First-principles data

At the r2SCAN+rVV10 level, MgHg3 (Pm-3m) shows a near-Fermi-level density of states (DOS, window half-width ≈ 0.2 eV) of 0.338 states/eV per atom and an average Fermi velocity of 11.68 10⁵ m/s.
According to DFT (PBE), TaVSe2 (R-3m) (remark: doubtful) has a near-Fermi-level density of states (DOS, window half-width ≈ 0.2 eV) of 1.120 states/eV per atom and an average Fermi velocity of 3.297 10⁵ m/s.
At the optB88-vdW level, CoCuGeSi (Pmc21) (ε_[010] = +1.2%, uniaxial) shows a near-Fermi-level density of states (DOS, window half-width ≈ 0.2 eV) of 0.331 states/eV per atom.
At the LAK level, Pt3Cu (Pmmm) (P = 5 GPa) shows a near-Fermi-level density of states (DOS, window half-width ≈ 0.2 eV) of 1.244 states/eV per atom.
At the LAK level, Zn3SiSe (P3m1) shows a near-Fermi-level density of states (DOS, window half-width ≈ 0.2 eV) of 0.150 states/eV per atom.
At the MS2 level, TiSiGe (F222) shows a near-Fermi-level density of states (DOS, window half-width ≈ 0.2 eV) of 0.352 states/eV per atom.
According to revPBE, FeMoPBi (Pm) (lattice fixed to that of FeMoPSb) has a near-Fermi-level density of states (DOS, window half-width ≈ 0.2 eV) of 0.700 states/eV per atom, a spin polarization ratio near the Fermi energy of -15.30 % and a largest atomic spin magnetic moment of 0.741 Bohr magnetons.
At the DFT-LDA level, Ru3Co2Ga5 (R-3m) (+3% biaxial strain in the (0001) plane) (remark: doubtful) shows a near-Fermi-level density of states (DOS, window half-width ≈ 0.2 eV) of 0.663 states/eV per atom.
According to DFT (PBE), AlB2-type CrB2 (P6/mmm) (P = 4 GPa) has a near-Fermi-level density of states (DOS, window half-width ≈ 0.2 eV) of 0.735 states/eV per atom, an average Fermi velocity of 2.952 10⁵ m/s, a spin polarization ratio near the Fermi energy of 43.21 %, a largest atomic spin magnetic moment of 1.016 Bohr magnetons, a direction-averaged Drude plasma frequency of 5.630 eV and a Drude ħω_p (ab-plane component) of 5.229 eV. Measurements on CrB2 (P6/mmm) find an ordered moment of 0.5 μB (for Cr, in a cycloidal order, by neutron scattering, on a very thin sample).
At the rev-vdW-DF2 level, Na2NI (P-6m2) shows a near-Fermi-level density of states (DOS, window half-width ≈ 0.2 eV) of 0.318 states/eV per atom.
According to DFT (PBEsol), InAgO (P4/mmm) has a near-Fermi-level density of states (DOS, window half-width ≈ 0.2 eV) of 0.225 states/eV per atom and an average Fermi velocity of 5.657 10⁵ m/s.
According to r2SCAN meta-GGA, LiNiH2 (P4/mmm) (P = 10 GPa) has a near-Fermi-level density of states (DOS, window half-width ≈ 0.2 eV) of 0.161 states/eV per atom and an average Fermi velocity of 7.590 10⁵ m/s.